First-principles data

| Compound | Symmetry | Theory | Remark | Atomic volume [Å³ per atom] | experiment |
|---|---|---|---|---|---|
| In₂AlP₂As | Cm, #8 | DFT-r2SCAN | - | 25 | - |
| LaYSb₂ | R3̄m, #166 | MACE-MPA-0 (machine-learned potential) | - | 33 | - |
| InGa₃Al₄ | Pm, #6 | DFT-r2SCAN | - | 18 | - |
| CrNbSe₄ | Pmn2₁, #31 | rev-vdW-DF2 | - | 21 | - |
| MgZn3Ge2Si2N8 | P1 | DFT-PBEsol | - | 11 | - |
| Sr₂Pd₄BiAsP₂ | Amm2, #38 | DFT-PBEsol | - | 20 | - |
| CuInS₂ | P6₃/mmc, #194 | CHGNet 0.3.0+D3(BJ) (machine-learned potential) | doubtful: it relaxed to a cell whose proportions differ from the given one's by over 8% | 22 | CuInS2 (I-42d): volume 21.22 Å³/atom (diffraction) |
| delafossite PdCoO₂ | - | DFT-PBE | - | 11 | - |
| PtNiZn₂ | Pmmm, #47 | DFT-PBEsol | - | 13 | - |
| mitrofanovite Pt₃Te₄ | R3̄m, #166 | DFT-PBE | - | 25 | volume 23.21 Å³/atom (diffraction) |
| quartz (SiO₂) | P3₁21, #152 | DFT-PBE | - | 13 | volume 12.58 Å³/atom (298 K, diffraction) |
| Hf₄TiSnSiGeO₁₆ | Pmmm, #47 | DFT-PBE | - | 12 | - |
| AlIn₃N₄ | Pm3̄m, #221 | DFT-PBEsol | - | 12 | - |
| PbSnCl₄ | R3̄m, #166 | PET-OMat-S (machine-learned potential) | - | 29 | - |
| InAg₃O₂ | R3̄m, #166 | MACE-MPA-0 (machine-learned potential) | - | 20 | - |
| L12 Ni₃Fe | - | DFT-PBE | - | 11 | volume 11.14 Å³/atom (diffraction) |
| MnP-type IrSi | Pnma, #62 | DFT-PBEsol | - | 14 | volume 13.99 Å³/atom (diffraction) |
| rutile TiO2 | P42/mnm | PBEsol+U | - | 11 | volume 10.39 Å³/atom (300 K, diffraction) |
| Hg₂SiO₄ | Fddd, #70 | MACE-MPA-0+D3(BJ) (machine-learned potential) | - | 15 | - |
| PbCdSe₂ | P4/mmm, #123 | MACE-MPA-0 (machine-learned potential) | - | 27 | - |
| Cd₆Te₅Se | Cm, #8 | PET-OMat-S (machine-learned potential) | - | 35 | - |
| Cd₂AsP₃ | C2, #5 | DFT-PBEsol | - | 22 | - |
| L12 AlCu₃ | - | DFT-PBE | - | 13 | - |
| Sc₄InAlBN₇ | Cm, #8 | DFT-PBE | - | 11 | - |
| Cs₂H₂SeSO₈ | Pc, #7 | DFT-PBEsol | - | 17 | - |
| In₂SeS | R3m, #160 | MACE-MPA-0+D3(BJ) (machine-learned potential) | - | 29 | - |
| alpha-CsCl | - | DFT-PBE | - | 37 | volume 35.04 Å³/atom (diffraction) |
| Al4Sb3As | P-43m | DFT-r2SCAN | - | 28 | - |
| RbMnTe2 | I-4m2 | PET-OMat-S (machine-learned potential) | - | 35 | - |
| TiSi2-type TiGe₂ | - | r2SCAN+D3(BJ)-ATM | - | 16 | volume 15.97 Å³/atom (diffraction) |
| In₄GaPAs₄ | Cm, #8 | DFT-PBE | - | 28 | - |
| MgHgIn₄S₈ | F4̄3m, #216 | PET-MAD-S 1.6 (machine-learned potential) | - | 23 | - |